Ta3PtN (Pm-3m), on the lattice of V3PtN / r2SCAN meta-GGA (remark: without LO-TO splitting) / top zone-centre optical mode 912 cm-1
scheelite-type calcium tungstate / HSE06 hybrid DFT (remark: without LO-TO splitting) / top zone-centre optical mode 949 cm-1 [expt.: highest zone-centre phonon 911 cm⁻¹ (room-temperature Raman scattering)]
Al6NP5 (Pmm2) / r2SCAN meta-GGA (remark: without LO-TO splitting) / top zone-centre optical mode 654 cm-1
Ca4PbTeSe4 (I4/m) / r2SCAN meta-GGA (remark: without LO-TO splitting) / top zone-centre optical mode 198 cm-1
ordered ZnS0.25Se0.75 (I-42m), -1% uniaxial strain along [001] / DFT (PBEsol) (remark: without LO-TO splitting) / top zone-centre optical mode 299 cm-1
Ti2Rh (I4/mmm), -0.5% biaxial strain in the (100) plane / r2SCAN meta-GGA (remark: without LO-TO splitting) / top zone-centre optical mode 355 cm-1
SrCa2O3 (P-3m1), at 12 GPa / DFT-LDA (remark: without LO-TO splitting) / top zone-centre optical mode 557 cm-1
KBaYWO6 (F-43m) / DFT (PBEsol) (remark: without LO-TO splitting) / top zone-centre optical mode 861 cm-1
VAu (P4/nmm) / DFT (PBEsol) (remark: without LO-TO splitting) / top zone-centre optical mode 217 cm-1
HfTiSn2C4 (P3m1), -3% biaxial strain in the (11-20) plane / DFT (PBEsol) (remark: without LO-TO splitting) / top zone-centre optical mode 756 cm-1
SrYZn4 (Immm) / HSE06 hybrid DFT (remark: without LO-TO splitting) / top zone-centre optical mode 175 cm-1
TiNbGe (Pmmn) / DFT (PBEsol) (remark: without LO-TO splitting) / top zone-centre optical mode 300 cm-1
Cs3CuF6 (P-1) / HSE06 hybrid DFT (remark: without LO-TO splitting) / top zone-centre optical mode 491 cm-1
BaCaZn2Cd2 (P-3m1) / PET-OMat-S (machine-learned potential) (remark: without LO-TO splitting) / top zone-centre optical mode 155 cm-1
B4N3P (Pm) / PET-MAD-S 1.6+D3(BJ) (machine-learned potential) (remark: without LO-TO splitting) / top zone-centre optical mode 1116 cm-1
CsNaHgSe2 (I-4m2), on the lattice of CsNaHgTe2 / r2SCAN meta-GGA (remark: without LO-TO splitting) / top zone-centre optical mode 201 cm-1
beta-TiCu3, -1% uniaxial strain along [010] / r2SCAN meta-GGA (remark: without LO-TO splitting) / top zone-centre optical mode 277 cm-1
Au3Ag2 (I4/mmm) / DFT (PBEsol) (remark: without LO-TO splitting) / top zone-centre optical mode 160 cm-1
alpha-germanium selenide / rVV10 (remark: without LO-TO splitting) / top zone-centre optical mode 209 cm-1 [expt.: GeSe (gamma, hexagonal layered, P63mc): highest zone-centre phonon 269 cm⁻¹ (Raman spectroscopy)]
lanthanum copper oxytelluride (LaCuOTe) (P4/nmm) / DFT (PBEsol) (remark: without LO-TO splitting) / top zone-centre optical mode 403 cm-1
InAl3Se4 (P63mc), at 4.5 GPa / rVV10 (remark: without LO-TO splitting) / top zone-centre optical mode 465 cm-1
Ba2TlSbO6 (I4/m), at 4 GPa / HSE12s+SOC (remark: without LO-TO splitting) / top zone-centre optical mode 792 cm-1
ScB2C2 (I4/mcm) / DFT (PBEsol) (remark: without LO-TO splitting) / top zone-centre optical mode 1411 cm-1
Li6As2O6SeS (R3) / DFT (PBEsol) (remark: without LO-TO splitting) / top zone-centre optical mode 1018 cm-1